First-principles data

Task: estimate the rev-vdW-DF2 result for Rb3Sb2Br9 [P-3m1, #164].
Answer: cell parameter a 7.767 angstrom and cell parameter along the c axis 9.643 angstrom
When Rb3Sb2Br9 (P-3m1) is measured, a = 7.939, c = 9.718 Å (diffraction).

Q: What does vdW-DF3-opt2 give for RuIn3 [P42/mnm]?
A: The P-wave velocity is 4.36 km/s, the transverse acoustic velocity is 2.47 km/s and the Debye characteristic temperature is 288 K.
In experiments on it, the Debye temperature is 258 K (single crystal, calorimetric, specific heat).

Task: estimate the BLYP result for sodium indate [R-3m, #166].
Answer: cell parameter a 3.320 angstrom and cell parameter along the c axis 16.722 angstrom
Measurements on it find a = 3.235 Å (rhombohedral delafossite, hexagonal setting).

Task: estimate the DFT (r2SCAN) result for cubic CaTiO3 [Pm-3m].
Answer: ΔE_f -3.4 eV atom⁻¹
Measurements on CaTiO3 (orthorhombic perovskite, Pnma) find a formation enthalpy of -1660.6 kJ/mol (298 K).

Task: estimate the PET-OMat, harmonic, on a structure that the potential relaxed and DFT didn't result for KF [Fm-3m].
Answer: frequency of the q = 0 transverse optical mode 169 1/cm
As measured, it has a zone-centre TO phonon of 190 cm⁻¹ (cubic).

Q: What does revPBE give for 211 MAX phase Nb2AlC?
A: The P-wave velocity is 7.13 km/s, the transverse acoustic velocity is 4.24 km/s and the Debye characteristic temperature is 568 K.
As measured, it has a longitudinal speed of sound of 7165 m/s (211 MAX phase), a transverse speed of sound of 4.31 km/s (by ultrasonic pulse echo, on a polycrystal) and a Debye temperature of 540 K (211 MAX phase, calorimetric).

Task: estimate the PET-MAD, harmonic, on a structure that the potential relaxed and DFT didn't result for 1T-platinum disulfide (remark: without LO-TO splitting).
Answer: top zone-centre optical mode 339 1/cm
As measured, PtS2 (P-3m1) has a highest zone-centre phonon of 343 cm⁻¹ (film, Raman).

Q: What does DFT (PBE) give for orthorhombic dicalcium germanide?
A: The cell volume per atom is 28 Å³ per atom.
Experimentally, Ca2Ge (P63mc) has a volume of 31.39 Å³/atom (diffraction).